Simulation summary

AlB3As4 (P-6m2, hexagonal) by PBE+D3(BJ) → mass density 3.669 g/cm³, nearest-neighbor distance averaged over all atoms 2.077 Å, a-axis lattice constant 3.598 Å, lattice constant c 14.50 Å, average As-site bond length (3 nearest neighbors) 2.077 Å
Fe-Pt-Mn compound FePtMn (Imm2, orthorhombic) by DFT (PBE) (remark: not the ground state; doubtful) → electronic DOS in a window of about ±0.2 eV centered on the Fermi energy 0.838 states/eV per atom, spin polarization around the Fermi energy -17.34 %
TaSbSe5 (I4mm) by DFT (PBE) → electronic DOS in a window of about ±0.2 eV centered on the Fermi energy 0.488 states/eV per atom
Sn2GeSi5 (Cm), +1.6% uniaxial strain along [001] by PET-OMat-S (machine-learned potential) → atomic volume 24 Å^3/atom
C (Fd-3m, cubic), (111) biaxial strain, ε = +0.75% by DFT (PBEsol) → atomic volume 6 Å^3/atom; vs experiment: unstrained C (Fd-3m): volume = 5.67 Å³/atom (323 K, diffraction)
ScGaN2 (Pna21) by B3LYP → computed energy band gap 4.9 eV
MgZnSSe (P3m1, trigonal) by DFT (PBEsol) → lowest zone-center optical phonon frequency (negative if imaginary) 39.07 cm^-1, mean high-frequency relative permittivity 5.484, directionally averaged long-wavelength refractive index 2.342
Al2PSb (R3m), at 8 GPa by DFT (PBEsol) → volume change -9.469 %
Cd6S3Se2Te (P31m) by DFT-LDA → formation energy from the elements -0.6 eV/atom
WGePbO6 (P2, monoclinic), 1 GPa by HSE06@PBE → computed lowest direct bandgap 4.899 eV
NaLiAl2O4 (Pc), +2% biaxial strain in the (100) plane by DFT (PBE) → effective mass of electrons 0.45 m_e
Mg2CdZnO4 (P3m1), +1% biaxial strain in the (11-20) plane by DFT (PBEsol) (remark: without LO-TO splitting) → top zone-centre optical mode 609 cm^-1